Computed values

r²SCAN+U gives BaV(SO$_4$)$_2$ (R$\bar{3}$) (T = 300 K) a lattice thermal conductivity of 3.0 W/(m K), an isotopically pure lattice thermal conductivity of 3.0 W/(m K), a lattice thermal conductivity in 100 nm grains of 2.3 W/(m K), a lattice thermal diffusivity of 1.4 mm²/s, an isochoric heat capacity of 2.11 MJ/(m³ K) and a heat capacity weighted anharmonic linewidth percent of frequency of 2.2.
r²SCAN and r²SCAN+rVV10 predicts that SrIn$_2$Se$_2$S$_2$ (Cccm) has an electronic permittivity of 5.66, an ionic permittivity of 4.52, a refractive index of 2.38, a birefringence of 0.371, a reflectance below the gap of 0.167 and an electronic polarisability of 27.8 Å³ per formula unit.
r²SCAN+rVV10 predicts that NbCl4 (C2/m) has a rms displacement along one axis at 0 K (Nb) of 0.041 Å and a rms displacement along one axis at 0 K (Cl) of 0.060 Å.
DFT (r2SCAN) gives SrCaZnAsP (Cmc2$_1$) an electronic permittivity of 8.68, an ionic permittivity of 7.64, a refractive index of 2.95, a birefringence of 0.078, a reflectance below the gap of 0.243 and an electronic polarisability of 20.7 Å³ per formula unit.
HSE06 + spin-orbit coupling predicts that Ba$_3$Sr$_3$Sb$_2$N$_2$ (P6$_3$/mmc) has a undoped conductivity over relaxation time (a, 600 K) of 1.6e-05 ×10¹⁸ per Ω m s, a undoped conductivity over relaxation time (a, 900 K) of 0.0020 ×10¹⁸ per Ω m s, a undoped conductivity over relaxation time (c, 600 K) of 2.4e-05 ×10¹⁸ per Ω m s and a undoped conductivity over relaxation time (c, 900 K) of 0.0024 ×10¹⁸ per Ω m s.
DFT (r2SCAN) predicts that platinum silicide (Pt$_6$Si$_5$) (P2$_1$/m) (T = 300 K) has a median free path (heat carriers) of 33 nm, a median speed (heat carriers) of 2.1 km/s and a median lifetime (heat carriers) of 14 ps.
DFT (r2SCAN) predicts that Zn4P6ON12 (I-43m) has a mean on site force constant (Zn) of 140 N/m, a mean on site force constant (P) of 796 N/m, a mean on site force constant (O) of 137 N/m and a mean on site force constant (N) of 463 N/m.
PBEsol+U gives copper molybdenum fluoride (CuMoF$_6$) (P$\bar{1}$) an electronic permittivity of 3.12, an ionic permittivity of 4.06, a refractive index of 1.77, a birefringence of 0.226, a reflectance below the gap of 0.077 and an electronic polarisability of 10.5 Å³ per formula unit.
r²SCAN and r²SCAN+rVV10 predicts that TeS (P1) has a largest Pockels coefficient of 20.3 pm/V, a largest n3r of 767 pm/V and a largest n3r over the permittivity along the field of 46.5 pm/V.
DFT (r2SCAN) gives niobium pentoxide (P2$_1$2$_1$2$_1$) a powder d of 0.51 pm/V, a largest d with pump and harmonic polarised alike of 0.70 pm/V and a Miller ratio of 0.011 pm/V.
DFT (r2SCAN) predicts that hexagonal Mg$_2$Ni (P6$_2$22) has a superconducting temperature at other mu star (0.10) of 0.00 K and a superconducting temperature at other mu star (0.16) of 0.00 K.
r²SCAN+U gives CaCrB3O7 (Cmme) a vibrational free energy (50 K) of 109 meV/atom, a vibrational free energy (100 K) of 109 meV/atom, a vibrational free energy (200 K) of 105 meV/atom, a vibrational free energy (298 K) of 96 meV/atom, a vibrational free energy (600 K) of 42 meV/atom and a vibrational free energy (1000 K) of -79 meV/atom.
r²SCAN+U gives Ba2Ni7F18 (P-1) a rms displacement at 298 K (F, a) of 0.098 Å, a rms displacement at 298 K (F, b) of 0.100 Å and a rms displacement at 298 K (F, c) of 0.098 Å.
r²SCAN+U gives CuCr2O4 (I41/amd) (at 300 K) a lattice thermal conductivity (a) of 6.8 W/(m K), a lattice thermal conductivity (b) of 6.8 W/(m K) and a lattice thermal conductivity (c) of 5.9 W/(m K).
DFT (r2SCAN) predicts that Cu$_2$GeO$_3$ (Cc) has a rms displacement at 298 K (Cu, a) of 0.139 Å, a rms displacement at 298 K (Cu, b) of 0.146 Å, a rms displacement at 298 K (Cu, c) of 0.136 Å, a rms displacement at 298 K (Ge, a) of 0.099 Å, a rms displacement at 298 K (Ge, b) of 0.101 Å and a rms displacement at 298 K (Ge, c) of 0.085 Å.
DFT (r2SCAN) predicts that potassium palladium hydride (K$_2$PdH$_4$) (I4/mmm) has a strongest infrared line of 1530 cm-1, a strongest infrared line's intensity of 3404 km/mol, a total infrared intensity of 3964 km/mol and a highest polar longitudinal frequency of 1606 cm-1.
DFT (r2SCAN) gives YWN3 (Ama2) (at 600 K) a cubic forces at classical thermal displacements percent of harmonic of 18, a four phonon percent of heat carrying phonons scattering of 10 and a tunnelling percent of conductivity of 13.
r²SCAN+rVV10 gives Tl$_5$Nb$_2$S$_4$Br$_9$ (Immm) (remark: has imaginary modes) a most imaginary phonon frequency of -19 cm-1 and a highest phonon frequency of 588 cm-1.
DFT (r2SCAN) predicts that CaHfSi$_2$O$_7$ (C2) (T = 300 K) has a lattice thermal conductivity within one 100 nm grain (a) of 2.4 W/(m K), a lattice thermal conductivity within one 100 nm grain (b) of 1.9 W/(m K) and a lattice thermal conductivity within one 100 nm grain (c) of 2.8 W/(m K).
DFT (r2SCAN) predicts that SrSeO3 (P21/c) has a strongest infrared line of 740 cm-1, a strongest infrared line's intensity of 660 km/mol, a total infrared intensity of 2391 km/mol and a highest polar longitudinal frequency of 857 cm-1.
HSE06 + spin-orbit coupling predicts that conduction-band electrons in boron subphosphide (R$\bar{3}$m) has a Seebeck coefficient at 900 K (doping 1e+18 per cm³) of -632 μV/K, a Seebeck coefficient at 900 K (doping 1e+19 per cm³) of -434 μV/K, a Seebeck coefficient at 900 K (doping 1e+20 per cm³) of -242 μV/K and a Seebeck coefficient at 900 K (doping 1e+21 per cm³) of -94 μV/K.
r²SCAN + spin-orbit coupling predicts that hole transport in BaS$_3$O$_9$ (P2$_1$) (remark: The holes are so heavy that they may hop rather than move in bands, which the calculation assumes) has a Seebeck coefficient at 300 K (doping 1e+18 per cm³) of 792 μV/K, a Seebeck coefficient at 300 K (doping 1e+19 per cm³) of 593 μV/K, a Seebeck coefficient at 300 K (doping 1e+20 per cm³) of 394 μV/K and a Seebeck coefficient at 300 K (doping 1e+21 per cm³) of 191 μV/K.
DFT (r2SCAN) gives takedaite (calcium orthoborate) a rms displacement along one axis (B, 0 K) of 5.4 pm, a rms displacement along one axis (B, 300 K) of 8.2 pm, a rms displacement along one axis (O, 0 K) of 6.0 pm, a rms displacement along one axis (O, 300 K) of 9.7 pm, a rms displacement along one axis (Ca, 0 K) of 4.8 pm and a rms displacement along one axis (Ca, 300 K) of 8.7 pm.
DFT (r2SCAN) predicts that Sr$_3$Sc(BO$_3$)$_3$ (R$\bar{3}$) (T = 300 K) has a frequency below which heat is carried in 100 nm grains (50%) of 61 cm-1 and a frequency below which heat is carried in 100 nm grains (90%) of 262 cm-1.
DFT (r2SCAN) gives GeRuTe (P2$_1$/c) (T = 300 K) a lattice thermal conductivity within one 100 nm grain (a) of 6.5 W/(m K), a lattice thermal conductivity within one 100 nm grain (b) of 9.3 W/(m K) and a lattice thermal conductivity within one 100 nm grain (c) of 7.5 W/(m K).
DFT (r2SCAN) predicts that magnesium cadmium sulfide (MgCd$_2$S$_3$) (Cmc2$_1$) has a largest longitudinal e of 0.48 C/m², a largest longitudinal d of 9.8 pC/N, a largest shear d of 14.3 pC/N, a size of hydrostatic d of 0.1 pC/N, a largest longitudinal g of 122 mV m/N and a largest thickness coupling k2 of 3.2 %.
r²SCAN+U gives CoFeO(PO$_4$) (Pnma) (T = 300 K) a lattice thermal conductivity of 3.5 W/(m K), an isotopically pure lattice thermal conductivity of 3.6 W/(m K), a lattice thermal conductivity in 100 nm grains of 2.7 W/(m K), a lattice thermal diffusivity of 1.4 mm²/s, an isochoric heat capacity of 2.62 MJ/(m³ K) and a heat capacity weighted anharmonic linewidth percent of frequency of 2.5.
DFT (r2SCAN) predicts that cubic magnesium germanide (T = 300 K) has a median free path (heat carriers) of 14 nm, a median speed (heat carriers) of 2.8 km/s and a median lifetime (heat carriers) of 5.1 ps.
r²SCAN + spin-orbit coupling predicts that conduction-band electrons in orthorhombic silicon diselenide (Ibam) has a Seebeck coefficient at 900 K (doping 1e+18 per cm³) of -606 μV/K, a Seebeck coefficient at 900 K (doping 1e+19 per cm³) of -409 μV/K, a Seebeck coefficient at 900 K (doping 1e+20 per cm³) of -220 μV/K and a Seebeck coefficient at 900 K (doping 1e+21 per cm³) of -90 μV/K.
DFT (r2SCAN) gives indium molybdate (Pbcn) (remark: has imaginary modes) a highest polar longitudinal frequency of 1009 cm-1.
HSE06 + spin-orbit coupling predicts that holes in MgGa2SnN4 (I-42m) has a Seebeck coefficient at 900 K (doping 1e+18 per cm³) of 791 μV/K, a Seebeck coefficient at 900 K (doping 1e+19 per cm³) of 593 μV/K, a Seebeck coefficient at 900 K (doping 1e+20 per cm³) of 396 μV/K and a Seebeck coefficient at 900 K (doping 1e+21 per cm³) of 206 μV/K.
r²SCAN+rVV10 gives B1 lead telluride a mean linear thermal expansion (100 K) of 18.5 ppm/K, a mean linear thermal expansion (200 K) of 19.7 ppm/K, a mean linear thermal expansion (300 K) of 20.0 ppm/K, a mean linear thermal expansion (400 K) of 20.0 ppm/K, a mean linear thermal expansion (500 K) of 20.0 ppm/K and a mean linear thermal expansion (700 K) of 20.0 ppm/K. When it is measured, the linear thermal expansion coefficient is 19.8 10⁻⁶/K (300 K).